According to PBEsol, Ba2RaAl3Si3H3 (R3) has an average volume per atom of 20.8 Å3/atom.
At the r²SCAN level, SrBi2O6 (P-31m) shows an average volume per atom of 16.1 Å3/atom. In experiments on it, the volume is 15.77 Å³/atom (diffraction).
According to r²SCAN, HfCu2Al (P6_3/mmc) has an average volume per atom of 15.0 Å3/atom.
According to HSE06, Y2AsTe (C2/m) has an average volume per atom of 26.7 Å3/atom.